Calculated properties

| formula | space group | case | theory | remark | result | experimental value |
|---|---|---|---|---|---|---|
| FeGeMn4 | Cmmm, #65 | - | PBEsol+DMFT | - | largest lasting moment of a d shell in the paramagnet 1.957 μB; largest instantaneous moment of a d shell 2.347 μB | - |
| Co2PtNi | Amm2 | - | EAM (force field) | without LO-TO splitting | highest zone-center phonon frequency 299 cm⁻¹ | - |
| HfPo | P63/mmc, #194 | - | GGA-PBEsol | - | elastic constant C33 170.8 GPa; elastic constant C44 97.18 GPa; Poisson's ratio (Hill average) 0.241; longitudinal speed of sound in a polycrystal 3.651 km/s; transverse speed of sound in a polycrystal 2.132 km/s; elastic Debye temperature 242.4 K | - |
| LaMg2Si2 | P-3m1, #164 | - | r²SCAN | - | elastic constant C33 90.29 GPa; elastic constant C44 34.12 GPa; Poisson's ratio (Hill average) 0.286; longitudinal speed of sound in a polycrystal 5.487 km/s; transverse speed of sound in a polycrystal 3.002 km/s; elastic Debye temperature 342.3 K | - |
| Cu3Au-type Ni3Sn | - | -0.5% biaxial strain in the (001) plane | OFR2 | - | volume 12 Å³ per atom | unstrained Ni3Sn (Pm-3m): volume = 13.03 Å³/atom (diffraction) |
| C16H11N3 | P-1, #2 | at 3 GPa | SCC-DFTB+LJ (tight binding) | doubtful | hole mass (harmonic mean over directions) 8.254 m_e | - |
| Al5As3NP | Imm2, #44 | - | GFN1-xTB (tight binding) | - | shear modulus (Hill average) 28.91 GPa; Young's modulus (Hill average) 76.42 GPa; Poisson's ratio (Hill average) 0.322; Vickers hardness (empirical estimate) 4.365 GPa; longitudinal speed of sound in a polycrystal 5.609 km/s; transverse speed of sound in a polycrystal 2.876 km/s | - |
| AlCuNiSc | P-3m1, #164 | - | PBEsol+DMFT | - | largest lasting moment of a d shell in the paramagnet 0.034 μB; largest instantaneous moment of a d shell 0.986 μB; mass enhancement of the quasiparticles 1.065 | - |